According to LAK, monoclinic YTaO$_{4}$ (P2$_{1}$) (remark: doubtful: it includes the strain energy of another functional's geometry) has an energy of formation of -3.6 eV per atom. Experimentally, YTaO4 (M' monoclinic, P2/c) has a formation enthalpy of -2067 kJ/mol (powder, 298 K, oxide melt solution calorimetry with literature oxide enthalpies).

At the DFT-PBEsol level, orthorhombic TaMoO$_{5}$ (Pmma) shows an energy of formation of -2.3 eV per atom.

According to hybrid DFT (HSE06), tetragonal Ni$_{5}$Sn$_{2}$ (P4/mmm) has an energy of formation of -0.1 eV per atom.

According to SCAN, hexagonal CaPtO$_{3}$ (P6$_{3}$/mmc) (remark: doubtful: it includes the strain energy of another functional's geometry) has an energy of formation of -1.6 eV per atom.

At the SevenNet-0 (machine-learned potential) level, tetragonal CoRu$_{2}$Cu (P4/mmm) shows an energy of formation of 0.2 eV per atom.

According to SCAN+rVV10, AuCu2Al (P4/mmm) has an energy of formation of -0.4 eV per atom.

According to r2SCAN+D3(BJ), monoclinic ordered Hf$_{0.5}$Ti$_{0.5}$S$_{0.5}$SeTe$_{0.5}$ (Pm) has an energy of formation of -1.4 eV per atom.

According to MACE-MPA-0 (machine-learned potential), Zr3TiO8 (Pmm2) has an energy of formation of -3.4 eV per atom.

According to r2SCAN+rVV10, Lu4FeCd3 (P4/mmm) has an energy of formation of -0.2 eV per atom.

At the DFT-PBEsol level, Sn2GeSi5 (Imm2) shows an energy of formation of 0.1 eV per atom.

According to MS-B86bl, orthorhombic TaTiNb$_{5}$Pd (Immm) (remark: doubtful: it includes the strain energy of another functional's geometry) has an energy of formation of -0.1 eV per atom.

At the hybrid DFT (HSE06) level, Mo2CoAl3 (R-3m) (remark: doubtful: it includes the strain energy of another functional's geometry) shows an energy of formation of -0.2 eV per atom.